PtNiGe₂ (Pm) was studied in DFT (PBEsol), where its volume per atom equals 14.7 A^3/atom. Cs2La2TeSe3 (P3m1) was studied in SevenNet-l3i5 (machine-learned potential), where its volume per atom equals 38.7 A^3/atom. Ru₂Pt (P3̄m1) (pressurized to 20 GPa) was studied in PET-OMat-S (machine-learned potential), where its volume per atom equals 13.9 A^3/atom. Li₂CdGeS₄ (I4̄2m) was studied in AM05, where its volume per atom equals 21.3 A^3/atom. Experimentally, Li2CdGeS4 (Pmn21) has a volume of 21.10 Å³/atom (296 K, diffraction). Within DFT (PBEsol), RuPd₂Si₄ (R3̄m) is found to have a volume per atom of 15.3 A^3/atom. Within HSEsol, V2MoGe2 (P4/mbm) is found to have a volume per atom of 13.8 A^3/atom. Ti3SiO (Pm-3m) was studied in DFT (PBEsol), where its volume per atom equals 13.0 A^3/atom. Within SevenNet-0 (machine-learned potential), 21H-SiC (P3m1) (under biaxial strain of +2% in the (0001) plane) is found to have a volume per atom of 10.8 A^3/atom. Experiment gives unstrained SiC (R3m) a volume of 10.33 Å³/atom (diffraction).